La1 O3 Sc1 [P3m1] was studied in GW (G0W0 from PBE), where its calculated smallest direct gap equals 5.594 eV. When La1 O3 Sc1 (Pnma) is measured, the band gap is 6.0 eV (onset of optical conductivity).
Within r²SCAN, Ge1 O8 Ti1 Zr2 [Cm] is found to have a calculated smallest direct gap of 3.978 eV.
Ge2 Sb1 Te5 Y1 [P3m1] was studied in HSE, where its calculated smallest direct gap equals 0.807 eV.
Ge5 Si3 [P3m1] (under 2 GPa) was studied in GGA-PBEsol, where its calculated smallest direct gap equals 0.496 eV.
Cd1 Hg1 S2 [P3m1] (uniaxial strain ∥ [11-20]: +2%, transverse dimensions constant) was studied in HSE03, where its calculated smallest direct gap equals 0.864 eV.
Within GGA-PBE, Al1 Ga1 N3 Sc1 [Imm2] (at the lattice parameters of ScInAlN3) is found to have a calculated smallest direct gap of 1.637 eV.
Ge2 Si1 [P3m1] (uniaxially strained by +2% along [11-20]) was studied in PBE0, where its calculated smallest direct gap equals 1.267 eV.
GaAl2B3N6 [P3m1] was studied in r²SCAN, where its calculated smallest direct gap equals 4.222 eV.
Within r2SCANh, Ti2Ni2AlP [R3m] (on the lattice of Ti2Pt2AlP) is found to have a calculated smallest direct gap of 0.899 eV.
A sheet of Bi2Te3 was studied in HSE06@PBE, where its calculated smallest direct gap equals 1.770 eV.
Within GLLB-SC, Al1 As2 Ga1 [C222] (+3% isotropic strain within the (010) plane) is found to have a calculated smallest direct gap of 1.206 eV.
Ga3 In1 O6 [Cm] (+1.5% isotropic strain within the (001) plane) was studied in HSE06@PBE, where its calculated smallest direct gap equals 3.071 eV. Measurements on In0.5Ga1.5O3 (alloy, monoclinic beta-Ga2O3 type (dominant), C2/m) find a band gap of 4.55 eV (film).